Calculated properties

When BaCaH<sub>2</sub>P<sub>2</sub>O<sub>8</sub> (space group P2<sub>1</sub>/c, No. 14) is calculated with DFT (r2SCAN), the volume is 12.0 Å³ per atom. Experimentally, it has a volume of 11.91 Å³/atom (293 K, diffraction).
When MnWNb₂ (space group Fm3̄m, #225) is calculated with DFT (r2SCAN), the volume is 16.1 Å³ per atom.
We ran DFT (r2SCAN) on E-type Ho<sub>2</sub>Si<sub>2</sub>O<sub>7</sub> (space group Pnma, No. 62) and found that its volume is 12.5 Å³ per atom. Experimentally, Ho2Si2O7 (P-1) has a volume of 11.91 Å³/atom (diffraction).
When Pt<sub>2</sub>PdTe<sub>6</sub> (space group P-31m, No. 162) is calculated with r2SCAN+rVV10, the volume is 24.8 Å³ per atom.
When U3Pd20Si6 (space group Fm-3m) is calculated with DFT (r2SCAN), the volume is 16.0 Å³ per atom. In the lab, U3Pd20Si6 (Fm-3m) shows a volume of 15.56 Å³/atom (diffraction).
We ran DFT (r2SCAN) on ZnSr<sub>2</sub>Ba<sub>8</sub> (space group Immm, No. 71) and found that its volume is 59.2 Å³ per atom.
When MoV<sub>2</sub>Ge (space group P4<sub>2</sub>/mmc, No. 131) is calculated with DFT (r2SCAN), the volume is 13.9 Å³ per atom.
We ran DFT (r2SCAN) on RbTl(CO3)2 (space group C2/c) and found that its volume is 13.9 Å³ per atom.
When Sn<sub>2</sub>NiCoLa<sub>6</sub> (space group I4/mmm, No. 139) is calculated with DFT (r2SCAN), the volume is 30.4 Å³ per atom.
We ran DFT (r2SCAN) on Zn<sub>3</sub>Cu<sub>13</sub> (space group P-6m2, No. 187) and found that its volume is 11.8 Å³ per atom.
We ran DFT (r2SCAN) on PdNi<sub>2</sub>Fe<sub>3</sub> (space group Cmmm, No. 65) and found that its volume is 12.0 Å³ per atom.
We ran r2SCAN+rVV10 on NpOBr (space group P4/nmm, No. 129) and found that its volume is 19.8 Å³ per atom.
We ran DFT (r2SCAN) on GaCoSr (space group C2/m, No. 12) and found that its volume is 23.5 Å³ per atom.
We ran r2SCAN+rVV10 on Bi3AsTe3S3 (space group R3m) and found that its volume is 28.7 Å³ per atom.
We ran DFT (r2SCAN) on MnMgGe (space group P4/nmm, No. 129) and found that its volume is 17.5 Å³ per atom. When MnMgGe (P4/nmm) is measured, the volume is 17.14 Å³/atom (diffraction).
We ran DFT (r2SCAN) on TiInCuSe<sub>3</sub> (space group P2<sub>1</sub>/m, No. 11) and found that its volume is 22.5 Å³ per atom.
We ran DFT (r2SCAN) on Pu<sub>2</sub>LaLi<sub>3</sub>S<sub>6</sub> (space group C2/m, No. 12) and found that its volume is 22.1 Å³ per atom.
When Ag<sub>2</sub>Sc (space group Cmcm, No. 63) is calculated with DFT (r2SCAN), the volume is 18.8 Å³ per atom.
We ran r2SCAN+rVV10 on CsTl2ScI6 (space group R3) and found that its volume is 46.4 Å³ per atom.
When Sc7Mg2 (space group P-31m) is calculated with DFT (r2SCAN), the volume is 24.7 Å³ per atom.
We ran r2SCAN+rVV10 on Sb<sub>3</sub>SeBr<sub>4</sub>Cl<sub>3</sub> (space group P3m1, No. 156) and found that its volume is 31.2 Å³ per atom.
We ran DFT (r2SCAN) on Rh<sub>2</sub>PuSi<sub>2</sub> (space group I4/mmm, No. 139) and found that its volume is 16.6 Å³ per atom.
We ran r2SCAN+rVV10 on Ba2Rh3PdBi4 (space group P-4m2) and found that its volume is 25.0 Å³ per atom.
We ran r2SCAN+rVV10 on LaYBi (space group P4/nmm) and found that its volume is 32.4 Å³ per atom.